Calculated properties

We ran PET-OMat-S (machine-learned potential) on ScRhCoSi<sub>2</sub> in C2, monoclinic (uniaxially strained by +1% along [100], zero transverse strain) and found that its strain energy is 1.284 meV per atom and its uniaxial stress σ (positive in tension) is 2.739 GPa.

We ran PET-OMAD-S+D3(BJ) (machine-learned potential) on C<sub>6</sub>H<sub>4</sub>N<sub>2</sub>O<sub>4</sub> in P2<sub>1</sub>/c, monoclinic (at 4.5 gigapascals) and found that its volume is 8.3 Å³/atom. As measured, C6H4N2O4 (P21/c) at ambient pressure has a volume of 10.37 Å³/atom (90 K, diffraction).